According to r2SCAN, Ru6Al4SiGe in C2/m has a volume per atom of 13.1 Å³ per atom.

According to MACE-MPA-0 (machine-learned potential), rock salt CaO ((110) plane strained biaxially by -3.6%) has a volume per atom of 13.4 Å³ per atom. In the lab, unstrained CaO (Fm-3m) shows a volume of 13.95 Å³/atom (298 K, diffraction).

According to r2SCAN, In3O in P6322 has a volume per atom of 21.0 Å³ per atom.

According to SevenNet-l3i5 (machine-learned potential), MnNi6 in C2/m has a volume per atom of 10.8 Å³ per atom.

At the PBEsol level, ScRh2Ga4 in R-3m shows a volume per atom of 15.7 Å³ per atom.

According to HSE06, BaNiF6 in R-3m ((0001) plane strained biaxially by +3%) has a volume per atom of 14.4 Å³ per atom.

According to LDA, Y5Ge3 in P63/mcm (at 6 GPa) has a volume per atom of 22.1 Å³ per atom.

At the PBEsol level, In2Al2SeS3 in C2/m (C2/m chemical order, 40% hetero-pairs) shows a volume per atom of 25.7 Å³ per atom.

At the PBEsol level, Au2AlFeO4 in R-3m (remark: doubtful) shows a volume per atom of 10.9 Å³ per atom.

According to r2SCAN, Si in Ia-3 has a volume per atom of 18.3 Å³ per atom. As measured, Si (Ia-3) has a volume of 18.26 Å³/atom (diffraction).

At the rVV10 level, Si2H2Cl4 in P2_1/c (P = 2 GPa) shows a volume per atom of 19.6 Å³ per atom.

At the PET-OMat-S (machine-learned potential) level, Zr3PdNi3As4 in Pm shows a volume per atom of 16.8 Å³ per atom.